Compound & Space group & Case & Method & Calculated bandgap [eV] & expt. \\
\hline
In3Ga2AlN6 & Cm & under 4 GPa & GGA-PBEsol & 0.63 & - \\
trigonal Te & P3121 & under 6 GPa & r²SCAN+D3(BJ) & 0.00 & Te (P3121) at ambient pressure: band gap = 0.34 eV (crystalline Te) \\
MnS & P63/mmc & under 9 GPa & LDA & 0.00 & - \\
IrMoO5 & Amm2 & - & rSCAN & 0.00 & - \\
SnMgO2 & - & two-dimensional (2D) nanosheet, biaxial strain ε_∥ = +2% & GLLB-SC & 4.03 & - \\
PtIn2 & Fm-3m & - & LAK & 0.00 & - \\
In3Ga2P3As2 & Imm2 & -0.5% biaxial strain in the (001) plane & rev-vdW-DF2 & 0.24 & - \\
B3As2Sb & Imm2 & using the B3P2Sb cell parameters & GGA-PBE & 0.73 & - \\
Sc2Si2O7 & P21/m & on the lattice of Y2Si2O7 & HSE06 & 5.95 & - \\
cubic double perovskite Ba2YNbO6 & - & +2% (111) biaxial strain & GGA-PBEsol & 2.83 & unstrained Ba2YNbO6 (Fm-3m): band gap = 3.8 eV (powder, diffuse reflectance) \\
ordered MgS0.25Se0.75 & Pm & - & HSE06@PBE & 3.73 & - \\
Pt3TeSe5 & P31m & uniaxial strain ∥ [11-20]: +3% & rev-vdW-DF2 & 0.00 & - \\